With DFT-r2SCAN, we obtain for Ti₃Ta₅C₄ [#156] ((0001) in-plane biaxial strain of -3%) a density of states within about 0.4 eV of the Fermi level of 0.570 states/eV per atom, an energy relative to the unstrained cell of 40.22 meV/atom and a mean in-plane stress, positive in tension of -16.78 GPa.
Calculations on TiCo₂Ni [#123] ((100) in-plane biaxial strain of -0.8%) with DFT (LDA) yield a density of states within about 0.2 eV of the Fermi level of 1.172 states/eV per atom, a mean Fermi velocity of 2.172 10⁵ m/s, a spin polarisation near the Fermi level of -17.77 % and a largest spin moment on one atom of 0.637 μB.
With DFT (LDA), we obtain for MgGeO₃ [#99] a volume of 10.9 Å³ per atom. When MgGeO3 (C2/c) is measured, the volume is 10.88 Å³/atom (293 K, diffraction).
With SevenNet-0 (machine-learned potential), we obtain for BeZn₃Se₄ [#156] a formation energy of -0.71 eV per atom.
Calculations on W₂Mo₂S₃Te₅ [#6] with PET-MAD-S 1.6+D3(BJ) (machine-learned potential) yield a bulk modulus of 35 GPa.
Calculations on ordered Mg₀.₅Zn₀.₅Te [#156] ((0001) in-plane biaxial strain of +1.6%) with HSE03 yield a calculated smallest direct gap of 1.921 eV.
With vdW-DF-C09, we obtain for ZrPtS₄ [#10] (under uniaxial strain of +3% in the [010] direction, other dimensions fixed) a hole mass (harmonic mean over directions) of 0.523 m_e.
Calculations on a two-dimensional crystal of NbWMoS₆ with DFT-PBE yield a density of states within about 0.2 eV of the Fermi level of 0.352 states/eV per atom.
Calculations on Co₃Ir [#25] with DFT-PBE yield a volume of 11.9 Å³ per atom.
Calculations on fluorite-type LuH2 [Fm-3m] with DFT-r2SCAN yield a volume of 10.4 Å³ per atom. Experiment gives it a volume of 10.62 Å³/atom (diffraction).
Calculations on B11 ZrAg [P4/nmm] (-1.5% biaxial strain in the (100) plane) with EAM (force field) yield a volume of 20.3 Å³ per atom. When unstrained ZrAg (P4/nmm) is measured, the volume is 19.85 Å³/atom (diffraction).
Calculations on Fe8Ni4P5 [I4/m] with DFT-PBE yield a largest spin moment on one atom of 1.130 μB.
With DFT-PBE, we obtain for Ni₃Ag₃Sn₂ [#6] (+3.6% equibiaxial strain in (001), other strain components zero) a density of states within about 0.2 eV of the Fermi level of 0.533 states/eV per atom, an energy relative to the unstrained cell of 24.93 meV/atom and a mean in-plane stress, positive in tension of 6.169 GPa.
Calculations on Pb₂TiMoO₆ [#225] (using the Ba₂TiMoO₆ cell parameters) with DFT-PBEsol yield a density of states within about 0.2 eV of the Fermi level of 0.411 states/eV per atom.
Calculations on cubic perovskite SrNbO3 [Pm-3m] with DFT-PBE yield a lowest optical phonon at the zone centre (negative if imaginary) of 85.63 cm⁻¹.
Calculations on Fe₆CoPt [#123] (uniaxially strained by -1% along [110]) with EAM (force field) yield a volume of 11.5 Å³ per atom.
With PBE+D3(BJ), we obtain for Na3BiSe3 [P213] (at 1 GPa) a hole mass (harmonic mean over directions) of 1.832 m_e.
With DFT-PBEsol, we obtain for ordered In₀.₇₅Ga₀.₂₅Sb [#160] a formation energy of -0.07 eV per atom.
With DFT-PBEsol, we obtain for a sheet of Ge2SSe (remark: doubtful) a lattice constant b of 4.069 Å.
With HSE06@PBE, we obtain for Sr₃Hf₂SnO₉ [#123] a calculated smallest direct gap of 5.052 eV.
With revPBE, we obtain for Fe₃O₄ [#216] a net magnetic moment of 1.29 μB per atom. Measurements on Fe3O4 (magnetite, Fd-3m) find a saturation moment per atom of 0.586 μB (0 K).
Calculations on Lu2TaNbO8 [P2] (-1.2% biaxial strain in the (010) plane) with DFT-PBE yield a lattice constant a of 5.028 Å, a lattice constant b of 5.607 Å, a lattice constant c of 5.202 Å, a density of 8.556 g/cm³, a mean distance to the nearest neighbour of 1.967 Å and a shortest distance from Nb to its first shell of neighbours of 1.864 Å.
With DFT-PBE, we obtain for HfZrNb₂S₈ [#10] a volume of 19.0 Å³ per atom.
Calculations on CaCdGeSe₃ [#174] with DFT-PBE yield a formation energy of -0.65 eV per atom.